Fe3GaTe2 (P63/mmc): theory against experiment

Net moment
- calculated, r2SCAN: 1.223 μB/atom
- calculated, PBE: 0.982 μB/atom
- lab: 0.8039 μB (saturation moment per atom, hexagonal layered, 2 K, SQUID magnetometry)
- lab: 0.8403 μB (saturation moment per atom, single crystal, 3 K, vibrating sample magnetometry)